K2PdTe2 (space group Cmc2_1) by MACE-MPA-0 (machine-learned potential) -> atomic volume 35 A^3/atom
Ba2IrO4 (space group I4/mmm), +2% (001) biaxial strain, out-of-plane dimension fixed by MN15-L -> computed Eg 0.0 eV [observed: Ba2IrO4 (I4/mmm): band gap = 0.11 eV (film, 295 K, optical absorption edge)]